K5Nb(CN)8 (I-4): theory against experiment

### Volume
| source | value | notes |
|---|---|---|
| lab | 17.67 Å³/atom | diffraction |
| r2SCAN meta-GGA | 17.47 Å³/atom | calculated |